## cubic Ir3Hf (space group Pm-3m, #221)
PET-OMAD-S (machine-learned potential) results
bulk modulus B_0: 273 GPa
measured: bulk modulus = 279 GPa (powder, high-pressure X-ray diffraction)

## Sn2CGe (space group P63mc)
DFT (PBEsol) results
bulk modulus B_0: 75 GPa